Calculations on C8H16N2O8S2 (space group P-1, No. 2) with r2SCAN+D3(BJ) (remark: doubtful: the cell isn't fully relaxed) yield a calculated direct gap Eg,dir of 3.723 eV.
With PBE0, we obtain for YNaO2 (space group P63/mmc) (on the lattice of YAgO2) a calculated direct gap Eg,dir of 4.180 eV.
With HSE06+D3(BJ), we obtain for C10H8N2O2Te (space group P-1, No. 2) a calculated direct gap Eg,dir of 3.184 eV.
With MS-B86bl, we obtain for Lu6MoO12 (space group R-3) (on the lattice of Sc6MoO12) a calculated direct gap Eg,dir of 2.063 eV.
Calculations on a freestanding sheet of ScSb3Se4Te2 (in-plane uniaxial ε = +3%, ⊥ shortest lattice translation, other dimensions kept constant) with DFT (PBEsol) yield a calculated direct gap Eg,dir of 1.103 eV.
With TPSSh, we obtain for orthorhombic-I ZrO2 (space group Pbca) (+4.5% shear strain between [010] and [001]) a calculated direct gap Eg,dir of 4.902 eV. Experiment gives unstrained ZrO2 (monoclinic, P21/c) a smallest direct gap of 5.3 eV (electron energy loss spectroscopy).
With r2SCAN+D3(BJ), we obtain for C6H14N2Te10 (space group P-1, No. 2) (-2.4% [100] uniaxial strain) a calculated direct gap Eg,dir of 0.895 eV.
With hybrid DFT (HSE06), we obtain for pyrite-type SiN2 (-1.2% [001] uniaxial strain) a calculated direct gap Eg,dir of 7.422 eV, an E(ε) − E(0) of 2.623 meV atom⁻¹ and a uniaxial stress (+ tensile, − compressive) of -9.691 GPa.
With evGW0@r2SCAN, we obtain for Na2Bi2O2SSe (space group P4mm) a calculated direct gap Eg,dir of 2.471 eV.
With DFT (r2SCAN), we obtain for B3N2P (space group Fmm2, No. 42) (2 GPa) a calculated direct gap Eg,dir of 0.555 eV.
Calculations on C6H16ClIN2Zn (space group C2/c) (at 3 GPa) with HSEsol yield a calculated direct gap Eg,dir of 5.941 eV.
With TM, we obtain for BiCdCsBr6 (space group P-31c, No. 163) a calculated direct gap Eg,dir of 3.806 eV.
With r2SCAN+D3(BJ), we obtain for Ga3B3As4Sb2 (space group P3m1, No. 156) (remark: doubtful: the gap is so narrow that the bands may be crossed or inverted) a calculated direct gap Eg,dir of 0.090 eV.
With LAK, we obtain for InCuSi2O6 (space group R3, No. 146) (ε_biax = -0.5% in the (0001) plane) a calculated direct gap Eg,dir of 1.046 eV.
Calculations on SnCaN2 (space group P4/nmm, No. 129) with r2SCANh yield a calculated direct gap Eg,dir of 2.261 eV and a median optical transition energy of 6.897 eV. Experiment gives SnCaN2 (R-3m) a band gap of 2.3 eV (UV-vis diffuse reflectance).
Calculations on HfSn3O8 (space group Cmmm) (-2.25% biaxial strain in the (100) plane, other dimensions held) with PBE0@PBE yield a calculated direct gap Eg,dir of 4.902 eV.
Calculations on rhombohedral potassium niobate ([11-20]–[1-100] shear strain: +2.25%) with DSH yield a calculated direct gap Eg,dir of 5.880 eV.
With DFT (LDA), we obtain for Al2Sc2YN5 (space group C2/m, No. 12) a calculated direct gap Eg,dir of 1.049 eV.
With DD-r2SCANH, we obtain for ordered Cs0.5Rb0.5CaBi (space group P4mm, No. 99) a calculated direct gap Eg,dir of 2.198 eV.
Calculations on CuAuK2Se2 (space group C2/m, No. 12) (ε_biax = +1.5% in the (010) plane) with hybrid DFT (HSE06) yield a calculated direct gap Eg,dir of 2.459 eV, an E(ε) − E(0) of 2.968 meV atom⁻¹ and an average in-plane stress (tensile positive) of 0.769 GPa.
Calculations on C6H6IN (space group P2_1/m, No. 11) with r2SCANh yield a calculated direct gap Eg,dir of 4.520 eV.
Calculations on Hf2SnSe6 (space group C2/m) (on the lattice of Ti2SnSe6) with hybrid DFT (HSE06) yield a calculated direct gap Eg,dir of 1.091 eV.
With hybrid DFT (HSE06), we obtain for CuSr2LiO4 (space group P4/mmm, No. 123) a calculated direct gap Eg,dir of 2.462 eV and a harmonic mean of the directional hole effective masses of 0.989 m0.
With HSEsol, we obtain for carbon diselenide (space group P4_2/mnm, No. 136) a calculated direct gap Eg,dir of 3.140 eV.
Calculations on ordered Sb2S1.5Te1.5 (space group Cm, No. 8) with B3LYP yield a calculated direct gap Eg,dir of 1.183 eV.
Calculations on Ba8Sn3GeP8 (space group P1) (-1.6% biaxial strain in the (001) plane) with HSEsol yield a calculated direct gap Eg,dir of 0.817 eV.
With hybrid DFT (HSE06), we obtain for CdYCsSe3 (space group Cmcm, No. 63) a calculated direct gap Eg,dir of 3.163 eV. As measured, it has an optical gap of 2.54 eV (for light along the 11.1 Å axis, at an unstated temperature, by optical absorption, on a single crystal).
With hybrid DFT (HSE06), we obtain for In3CuAs2Se2 (space group P-4m2, No. 115) a calculated direct gap Eg,dir of 0.499 eV.
With hybrid DFT (HSE06), we obtain for Be3Ba3As2PH3 (space group R3, No. 146) (ε_biax = +2.4% in the (10-10) plane, all other strains zero) a calculated direct gap Eg,dir of 2.641 eV and an average in-plane stress (tensile positive) of 3.065 GPa.
With HSE06+D3, we obtain for InSH (space group Pm, No. 6) (-1% [001] uniaxial strain) a calculated direct gap Eg,dir of 2.688 eV, a harmonic mean of the directional hole effective masses of 2.590 m0, an E(ε) − E(0) of 0.439 meV atom⁻¹ and a uniaxial stress (+ tensile, − compressive) of -0.565 GPa.
With DFT (r2SCAN), we obtain for K4Na2SbBi (space group P-6m2, No. 187) a calculated direct gap Eg,dir of 0.595 eV.
Calculations on ordered In0.625Ga0.375Se (space group Pm, No. 6) with hybrid DFT (HSE06) yield a calculated direct gap Eg,dir of 1.713 eV and a harmonic mean of the directional hole effective masses of 0.439 m0.